DFT results

GFN1-xTB (tight binding) predicts that orthorhombic Si4GeSn3 [Cmm2] (+0.8% biaxial strain in the (001) plane) has a strain energy E_s of 0.788 meV/atom and a mean in-plane stress σ_∥ (positive = tensile) of 0.677 GPa.
PBEsol predicts that B2 MnAu [Pm-3m] (remark: not the ground state) has a Debye temperature derived from elastic moduli of 227.3 K.
PBE gives orthorhombic TaZrSi2 [Pmm2] (at 2.5 GPa) a N(E) within ~0.4 eV of E_F of 0.478 states/eV per atom.
PET-OMat-S (machine-learned potential) predicts that orthorhombic NbSiC2 [Ima2] has a formation enthalpy of 0.18 eV/atom.
HSE06 gives FeSi-type OsSi [P213] a computed lowest direct band-gap energy E_dir of 1.224 eV. In experiments on it, the band gap is 0.34 eV (cubic FeSi type, 300 K).
PBE+U predicts that rhombohedral Mn11LiO17 [R3m] has a largest atomic spin magnetic moment of 4.540 Bohr magnetons.
PBE+D3(BJ) gives Sb8Te9 [R-3m] a mean atomic volume of 31.3 Å³ per atom. In the lab, it shows a volume of 31.85 Å³/atom (293 K, diffraction).
HSEsol predicts that a freestanding sheet of GeO (germanium monoxide) has a CBM depth below vacuum of 3.15 eV.